formula; symmetry; case; theory; remark; V/N [Å³ per atom]; experiment
SnSiO₄; Pc, #7; +4.5% equibiaxial strain in (001); DFT-r2SCAN; -; 18.3; -
CdZn₂S₂Se; P3m1, #156; -; PBEsol+D3(BJ); -; 21.4; -
GeSb2Se4; I-4m2; -; rev-vdW-DF2; -; 26.2; -
Sn₃GeSi₂; P3m1, #156; -1% equibiaxial strain in (101̄0); SevenNet-l3i5 (machine-learned potential); -; 28.0; -
Al-Co-Ni compound Al₅Co₃Ni₂; Cmmm, #65; -; DFT-PBE; -; 11.8; -
lead zinc telluride PbZnTe₂; I4/mcm, #140; under an applied pressure of 8 GPa; DFT-PBEsol; -; 24.0; -
LaZnTl; P63/mmc; -; r²SCAN+D3(BJ)-ATM; -; 25.8; -
Cd₃B₂Sn₃C₂; P6̄m2, #187; -; DFT-PBE; -; 18.4; -
tungsten molybdenum telluride WMo₃Te₈; Imm2, #44; +0.5% strain applied along the [001] axis; rev-vdW-DF2; -; 25.5; -
tantalum telluride Ta₃Te₂; Aem2, #39; -; DFT-PBE; -; 27.0; -
Al2PdAu; Fm-3m; -; PET-OMat-S (machine-learned potential); -; 15.4; -
HfP2S6; Fdd2; -; revPBE; -; 28.7; -
Al2PAs; Pmn21; -; PET-OMAD-S (machine-learned potential); -; 21.6; -
Si; I4̄3m, #217; +2.4% strain applied along the [001] axis; DFT (LDA); -; 21.9; unstrained Si (Fd-3m): volume 20.02 Å³/atom (298 K, diffraction)
Sc2In3GaN6; P4mm; -1.2% uniaxial strain along [001]; PET-OMAD-S (machine-learned potential); -; 11.6; -
ZnSiN₂; R3m, #160; -; r²SCAN+rVV10; -; 10.4; -
zinc tin oxide ZnSn₃O₄; Pmm2, #25; -; PBE+D3; -; 18.1; -
NiAl; R-3m; started as CuPt type; DFT-PBE; -; 12.6; NiAl (Pm-3m): volume 11.96 Å³/atom (diffraction)
magnesium zinc chloride Mg₂ZnCl₆; C2/m, #12; +2% equibiaxial strain in (001); PBE+D3(BJ); -; 22.4; -
Ga₃B₃N₅As; Cm, #8; -; MACE-MPA-0 (machine-learned potential); -; 11.6; -
β-quartz SiO₂; -; -2% strain applied along the [112̄0] axis; Vashishta (force field); -; 13.2; unstrained SiO2 (P6222): volume 13.23 Å³/atom (diffraction)
hafnium tantalum zirconium silicide HfTaZr₂Si₄; Pmmm, #47; -; DFT-PBEsol; -; 16.9; -
titanium vanadium molybdenum nitride Ti₂V₃MoN₆; P3m1, #156; -; GFN1-xTB (tight binding); doubtful: it relaxed to a cell whose proportions differ from the given one's by over 8%; 8.3; -
Eu-Ni-Al compound EuNi₃Al₆; Pmmn, #59; -; PBE+U; -; 16.1; -